How well do first-principles methods describe C6HF3N4 (P212121)?

Volume
- calculated, r2SCAN+rVV10: 12.39 Å³/atom
- expt.: 13.06 Å³/atom (110 K, diffraction)